Y6SbTe3S2 in C2/m by r2SCAN+SOC => mean density of states in a window of roughly ±0.4 eV centred on EF 0.403 states/eV per atom
GdNbO4 (gadolinium niobate) in No. 13, (010) surface plane, slab thickness = 10.9 Å by HSE03 => VBM depth below vacuum 7.87 eV
BaPbSrCaTe4 in No. 10 by DFT (PBEsol) => cell volume per atom 36.0 Å3/atom
Hf2Mn3Ga in R-3m by DFT-LDA => mean density of states in a window of roughly ±0.4 eV centred on EF 1.164 states/eV per atom
scandium indium telluride (Sc10In3Te3) in No. 189, neutral vacant scandium site (VSc) (next to 3 In, 10 Sc and 2 Te), 32-atom supercell, referenced to the pure elements by r2SCAN meta-GGA => defect formation enthalpy ΔHf 2.42 eV
NbW3S5Te3 in No. 156 by rev-vdW-DF2 => mean density of states in a window of roughly ±0.4 eV centred on EF 0.297 states/eV per atom
T2-Ta5B2Si in No. 140, neutral interstitial boron (B_i), calculated in a cell of 32 atoms by r2SCAN+SOC => mean density of states in a window of roughly ±0.4 eV centred on EF 0.278 states/eV per atom
SnTiS2Te2 in No. 44 by r2SCAN meta-GGA => mean density of states in a window of roughly ±0.4 eV centred on EF 0.270 states/eV per atom
tetragonal SrHfO3 in I4/mcm, Mn substituting for Hf, 1 in 6 by PBEsol+DMFT => max. long-lived d moment (PM state) 2.987 μ_B, largest instantaneous d-electron local moment 3.186 μ_B
UTi2O6 in C2/m by EV93 (remark: doubtful) => mean density of states in a window of roughly ±0.2 eV centred on EF 0.530 states/eV per atom, near-EF spin polarization 95.09 %
NiAgCu2Al6 intermetallic in No. 8 by DFT (PBEsol) => frequency of the lowest Γ-point optical mode (negative values denote imaginary frequencies) 94.43 1/cm
beta-PdCu, ruthenium incorporated on the copper sublattice (RuCu), 1 in every 16 substituted by DFT (PBEsol) => mean density of states in a window of roughly ±0.4 eV centred on EF 0.828 states/eV per atom, near-EF spin polarization -3.52 %, net magnetic moment of the simulation cell (spin only) 3.05 μ_B, highest spin moment of any atom 1.667 μ_B
calcium lanthanum cobalt germanide (CaLaCo4Ge4) in No. 123, (101) surface plane, slab thickness = 3.7 Å by HSE06 hybrid DFT (remark: doubtful: it includes the strain energy of another functional's geometry) => γ_surf 1.57 J m-2
Y3Fe4Si4 in I-43m, neutral Y vacancy, 33-atom cell by WC => mean density of states in a window of roughly ±0.4 eV centred on EF 0.932 states/eV per atom
rhombohedral perovskite LaCuO3, neutral vacant copper site (VCu), calculated in a cell of 40 atoms by DFT (PBEsol) => mean density of states in a window of roughly ±0.4 eV centred on EF 0.238 states/eV per atom
Sn3GeS4Se4 in No. 6, 2D slab, layer count 2 by HSEsol => electron affinity (EA) 5.29 eV
Cs2BaI4 in C2/m, neutral Cs vacancy, 28-atom cell, from the pure elements by DFT (PBEsol) => defect formation enthalpy ΔHf 4.08 eV
europium magnesium antimonide (EuMg2Sb2) in No. 164, lanthanum incorporated on the europium sublattice (LaEu), 1 in every 6 substituted by r2SCAN meta-GGA => ΔE_sub 0.35 eV
Sc5Ga3 intermetallic in No. 12, indium incorporated on the gallium sublattice (InGa) (site 2 of 2), 1 in every 12 substituted by PET-OMat-S (machine-learned potential) => ΔE_sub 0.49 eV
CrIr3 in Pm-3m, (311) surface, 5.7 Å film by r2SCAN meta-GGA => magnetization M 0.58 μB/atom
Sr2P2O7 (strontium diphosphate) in No. 12 by HSE06+BSE => lowest direct exciton binding energy 0.957 eV, lowest bright exciton energy 5.977 eV, n at 589 nm including e–h interaction 1.711
PdAsO4 in I41md, Pb substituting for As, 1 in 6 by HSE06 hybrid DFT => ΔE_sub 0.84 eV
MoTe2 (molybdenum ditelluride) in No. 187, 2D slab, layer count 2 by HSE06 hybrid DFT => electron affinity (EA) 3.70 eV; vs experiment: MoTe2 (P63/mmc): electron affinity 4.14 eV (film, 5.6 nm, UPS valence edge combined with the Tauc gap)
Sc4ZrNi2Bi intermetallic in No. 69 by DFT (PBEsol) => mean density of states in a window of roughly ±0.4 eV centred on EF 1.107 states/eV per atom